When manganese silicon nitride (Pna21, orthorhombic) is calculated with HSE06, the computed VBM–CBM gap is 3.8 eV. As measured, it has a band gap of 3.5 eV (powder, diffuse reflectance).
When Al16CuLi15O32 (P2, monoclinic) is calculated with HSE06, the atomic volume is 10 A^3/atom.
We ran r2SCAN+rVV10 on Al3As4Na9Sb2 (Ibam, orthorhombic) and found that its formation energy per atom is -0.6 eV atom⁻¹.
When Gd2Mg3Si3O12 (I41/acd) is calculated with HSE06, the computed direct gap Eg^dir is 5.88 eV.
When the CaRh2Zn3(11-21) surface (P6/mmm, hexagonal) is calculated with PBEsol, the work function Φ is 4.0 eV.
When Cu6MnTa (Fm-3m, cubic) is calculated with r²SCAN, the magnetic moment is 0.3 μ_B/atom.
When Sb2Zr5 (Ibam, orthorhombic) is calculated with r²SCAN, the atomic volume is 23 A^3/atom.
We ran r2SCAN+rVV10 on LaIr4Sb12 (Im-3) and found that its formation energy per atom is -0.4 eV atom⁻¹.
When the Pd2PtZr(110) surface (Cmcm, orthorhombic) is calculated with r²SCAN, the surface energy σ is 2.0 J/m².
When Pd4Sc3Y4 (Cmc21, orthorhombic) is calculated with r²SCAN, the max. atomic moment is 0.17 μB, the net magnetization is 0.07 T and the abs(P(EF)) is 21 %.
When the neutral Va(O) defect in KSbO3-type Ir3La3O11 is calculated with r²SCAN, the total magnetic moment change ΔM upon vacancy formation is 0.77 μB.
When the Al7GeSr2(001) surface (P4/mmm, tetragonal) is calculated with r²SCAN, the work function Φ is 2.3 eV.
We ran r²SCAN on AlAsSi (P3m1, trigonal) and found that its mass density is 3.27 g/cm3, its energy above the convex hull of competing phases is 35 meV atom⁻¹ and its atomization energy per atom is 4.09 eV atom⁻¹.
When the strontium zirconium selenide(101) surface (Pnma, orthorhombic) is calculated with r²SCAN, the surface energy σ is 0.3 J/m².
We ran r2SCAN+rVV10 on yttrium oxyselenide (I4/mmm, tetragonal) and found that its shear modulus G is 33 GPa and its E is 89 GPa.
We ran r²SCAN on AlPt8Si8Ti7 (F-43m, cubic) (face: (2 2 1)) and found that its weighted surface energy of the Wulff shape is 1.82 J/m², its Wulff shape flatness is 1, its elongation of the equilibrium morphology is 1, its particle sphericity from the Wulff construction is 0.92 and its E_f of a 5 nm nanoparticle is -0.749 eV atom⁻¹.
When Mo6NdS8 (R-3, rhombohedral) is calculated with r²SCAN, the shear modulus G is 49 GPa and the E is 124 GPa.
When the ordered Ge0.5Si0.5(10-13) surface (P-6m2, hexagonal) is calculated with r2SCAN+rVV10, the surface energy σ is 1.4 J/m².
When Bi6C20In8Pb5SnTeTi8Zr28 (Cm, monoclinic) is calculated with PBEsol, the magnetic moment is 0.0 μ_B/atom.
When AlBCaO4 (Ccc2, orthorhombic) is calculated with r²SCAN, the bulk modulus B0 is 94 GPa.
We ran r²SCAN on BaK7O24W8 (Pm-3m, cubic) and found that its mass density is 7.69 g/cm3, its energy above the convex hull of competing phases is 16 meV atom⁻¹, its atomization energy per atom is 5.87 eV atom⁻¹ and its N(EF) is 0.22 per eV per atom.
We ran r²SCAN on B2CrO6 (Pnma, orthorhombic) and found that its formation energy per atom is -2.1 eV atom⁻¹.
We ran r2SCAN+rVV10 on the Ag(i) defect in Cd4InLi8SbSn2Te16 (Pm, monoclinic) (remark: with one Li atom pushed out of its site, may include the filling of a band) and found that its binding energy of an extra silver atom to the host lattice is 0.02 eV.
When Ca3N6Si2Sr2 (C2/c, monoclinic) is calculated with r²SCAN, the computed direct gap Eg^dir is 2.58 eV.